GGA-PBEsol predicts that triclinic Ga1 N8 Si5 [P-1] (far pair) has a theoretical widest gap near the Fermi level of 4.128 eV and a theoretical gap between filled and empty levels of 0.000 eV.
GGA-PBE predicts that C substituting for N (next to 3 Mo and 3 Nb) in Nb2MoN3 [P-6m2] (1 in 12) (remark: doubtful: it includes the strain energy of another functional's geometry) has a substitution energy of 0.57 eV.
MACE-MPA-0 (machine-learned potential) gives a neutral Ni monovacancy in trigonal Fe1 Mn1 Ni1 [P3m1] (27-atom cell, from the pure elements) a formation energy of 1.66 eV.
WC gives rhombohedral Bi2 Ga1 In1 [R-3m] a density of states within about 0.2 eV of the Fermi level of 0.598 states/eV per atom and a mean Fermi velocity of 9.709 10⁵ m/s.
GGA-PBEsol predicts that α-quartz GeO2 [P3221] has a static dielectric constant of 6.4. In experiments on GeO2 (P42/mnm), the static permittivity is 14.5 (single crystal, in the basal plane, infrared reflectance).
SevenNet-l3i5 (machine-learned potential) gives the (10-10) surface of Mg5Ge [R32] (4.7 Å film) a surface energy of 0.54 J/m2.
r2SCAN+SOC gives PtTe2 [P-3m1] (remark: doubtful: it includes the strain energy of another functional's geometry) a formation energy of -0.38 eV/atom. As measured, it has a formation enthalpy of -81 kJ/mol (powder, 298.15 K, calorimetry).
GGA-PBE gives the (110) surface of B2 ScCu [Pm-3m] (18.5 Å film) a surface energy of 1.26 J/m2.